Q: What does r²SCAN give for a neutral arsenic-site vacancy (V_As) (site 4 of 8) in GaAl3As4 (gallium aluminum arsenide) (P3m1, no. 156) (simulation box of 64 atoms)?
A: The largest on-site spin moment is 0.093 μ_B.

Q: What does AM05 give for K2H6CoP2O8 (C2/m, no. 12)?
A: The largest on-site spin moment is 2.605 μ_B.

Q: What does r²SCAN give for Na2CuF4 (sodium copper fluoride) (P2_1/c, no. 14)?
A: The largest on-site spin moment is 0.758 μ_B.

Task: estimate the r²SCAN result for Rb5SrK2Zn4Ge4 (P1) (close pair).
Answer: largest on-site spin moment 0.000 μ_B

Q: What does r2SCAN-L give for a neutral C-on-N antisite in CrTiCN (P-1) (32-atom cell) (remark: doubtful: the cells may differ in a second way, such as a distortion that only some of them made, so their differences needn't come from the stated change)?
A: The largest on-site spin moment is 2.205 μ_B.

Q: What does LDA give for CaVO2 (calcium vanadium oxide) (C2/m, no. 12)?
A: The largest on-site spin moment is 2.089 μ_B.

Task: estimate the GGA-PBEsol result for PbReF6 (lead rhenium fluoride) (R-3, no. 148) (remark: doubtful: it relaxed to a cell whose proportions differ from the given one's by over 8%).
Answer: largest on-site spin moment 1.700 μ_B

Q: What does LDA give for the (11-20) surface of Ba2PtNi intermetallic (R3m, no. 160) (6.5 Å thick film) (remark: doubtful: the smearing may have much effect on the result)?
A: The largest on-site spin moment is 0.001 μ_B.

Q: What does r²SCAN give for Hf substituting for Lu in Lu2Si2O7 (C2/m) (1 in 6) (remark: doubtful: differences from other cells or methods may come from unequal k-meshes, smearings or other settings)?
A: The largest on-site spin moment is 0.341 μ_B.

Q: What does OFR2 give for a neutral sulfur antisite on the bromine site (S_Br) in ScBi2S4Br (C2/m, no. 12) (simulation box of 48 atoms) (remark: doubtful: differences from other cells or methods may come from unequal k-meshes, smearings or other settings)?
A: The largest on-site spin moment is 0.554 μ_B.

Q: What does HSE give for inverse trirutile WV2O6?
A: The largest on-site spin moment is 1.558 μ_B.
Measurements on it find an ordered moment of 0.9 μB (for V, neutron powder diffraction).

Q: What does r2SCAN+SOC give for DyVO4 (I41/amd)?
A: The largest on-site spin moment is 4.806 μ_B and the max. abs. orbital moment on a single atom is 0.468 μ_B.
Measurements on it find an ordered moment of 9 μB (for Dy, 1.85 K).

Q: What does HSE give for Mo substituting for In in In2Si2O7 (C2/m) (1 in 6) (remark: doubtful: two programs disagree under PBEsol)?
A: The largest on-site spin moment is 1.984 μ_B.

Task: estimate the PBEsol+SOC result for β-dinickel diphosphate(110) (5.0 Å thick film) (remark: not the ground state).
Answer: largest on-site spin moment 1.583 μ_B and max. abs. orbital moment on a single atom 0.180 μ_B

Task: estimate the GGA-PBEsol result for the (100) surface of K2TiF5 (Immm) (4.0 Å film).
Answer: largest on-site spin moment 0.713 μ_B

Q: What does HSE give for the (100) surface of GdCuOSe (P4/nmm) (5.8 Å film)?
A: The largest on-site spin moment is 6.931 μ_B.